First-principles data

crystal & space group & system & experimental value & theory & remark & result \\
\hline
cesium thulium oxide CsTmO$_2$ & R$\bar{3}$m, no. 166 & - & - & PBEsol+U & - & total magnetic moment per atom 0.5 μB per atom \\
LiBaCaCuO$_4$ & Pmmm, no. 47 & 1 + 1 superlattice & - & hybrid DFT (HSE06) & - & average distance from Ba to its 8 nearest neighbors 2.689 angstrom \\
barium silver iridium sulfide Ba$_2$AgIrS$_4$ & Amm2, no. 38 & 2 + 2 superlattice & - & DFT (LDA) & - & electronic DOS in a window of about ±0.4 eV centered on the Fermi energy 0.500 states/eV per atom \\
TaNb$_2$Mo$_3$ intermetallic & Cmmm, no. 65 & - & - & DFT (r2SCAN) & - & formation enthalpy -0.2 eV/atom \\
ordered Cd$_{0.5}$Hg$_{0.5}$SnSe & Pccm, no. 49 & 1 + 1 superlattice & - & DFT (LDA) & doubtful & electronic DOS in a window of about ±0.4 eV centered on the Fermi energy 0.186 states/eV per atom \\
LaAlTeSe & Pm & 3 + 3 superlattice & - & DFT (r2SCAN) & - & G$_H$ 33.48 GPa; Young's modulus (Voigt–Reuss–Hill average) 83.24 GPa; Poisson's ratio (Hill) 0.243; v$_L$ (polycrystal) 4.193 km s⁻¹; shear sound speed (polycrystalline) 2.442 km s⁻¹; Θ$_D$ (elastic) 267.1 K \\
ZnCdTaN3 & Cm & 1 + 1 superlattice & - & hybrid DFT (HSE06) & - & calculated band gap 2.7 eV \\
CaMgZn$_2$O$_2$S$_2$ & P3m1, no. 156 & 2 + 2 superlattice & - & DFT (PBEsol) & - & formation enthalpy -1.7 eV/atom \\
HfLi$_2$Ag$_2$Hg intermetallic & Cm, no. 8 & - & - & hybrid DFT (HSE06) & - & formation enthalpy 0.0 eV/atom \\
vanadium tin oxide VSnO$_4$ & P$\bar{4}$2$_1$m, no. 113 & 2 + 2 superlattice & - & DFT (r2SCAN) & - & highest spin moment of any atom 0.889 μ_B \\
Cu3Au-type MnNi$_3$ & - & - & volume 11.60 Å³/atom (diffraction) & PET-OMat-S (machine-learned potential) & - & cell volume per atom 11 Å³ per atom \\
FePdNi$_2$ intermetallic & P4/mmm, no. 123 & - & - & MACE-MPA-0 (machine-learned potential) & - & cell volume per atom 12 Å³ per atom \\
indium boride InB$_2$ & P6/mmm, no. 191 & - & - & OFR2 & - & cell volume per atom 12 Å³ per atom \\
CrCo$_2$In Heusler alloy & - & - & saturation moment per atom 0.295 μB (L2_1, 5 K) & DFT (r2SCAN) & - & total magnetic moment per atom 0.9 μB per atom \\
TiWCoCu intermetallic & Pm, no. 6 & - & - & SevenNet-0 (machine-learned potential) & doubtful: it relaxed to a cell whose proportions differ from the given one's by over 8% & formation enthalpy -0.1 eV/atom \\
AgIn$_2$ intermetallic & P6$_3$/mmc, no. 194 & - & - & DFT (PBEsol) & - & electronic DOS in a window of about ±0.4 eV centered on the Fermi energy 0.343 states/eV per atom \\
ZrSnGe$_2$O$_8$ & Cmmm, no. 65 & 1 + 1 superlattice & - & MACE-MPA-0 (machine-learned potential) & - & cell volume per atom 11 Å³ per atom \\
LaAg$_2$Al$_2$ intermetallic & I4/mmm, no. 139 & - & - & hybrid DFT (HSE06) & doubtful: it includes the strain energy of another functional's geometry & formation enthalpy -0.4 eV/atom \\
YErPd$_2$As$_2$P$_2$ & P4mm, no. 99 & 1 + 1 superlattice & - & PBEsol+U & - & total magnetic moment per atom 0.4 μB per atom \\
TaFe$_2$Ni$_2$Zn intermetallic & Imm2, no. 44 & 1 + 1 superlattice & - & DFT (LDA) & doubtful & Θ$_D$ (elastic) 439.3 K \\
Nb2V2Pt & P2/m & 1 + 1 superlattice & - & OFR2 & - & calculated band gap 0.0 eV \\
PbGe$_3$C & Imm2, no. 44 & - & - & DFT (r2SCAN) & - & formation enthalpy 0.4 eV/atom \\
BSe & - & sheet, two layers, parallel, Se over B & - & HSE06+D3 & - & lattice parameter a 3.219 angstrom; mean nearest-neighbour distance 1.894 angstrom; z$_{max}$ − z$_{min}$ of the atomic positions 10.92 angstrom; interlayer separation d (center to center) 7.355 angstrom \\
iron aluminum nitride Fe$_6$Al$_2$N & P4/mmm, no. 123 & - & - & hybrid DFT (HSE06) & - & calculated band gap 0.0 eV \\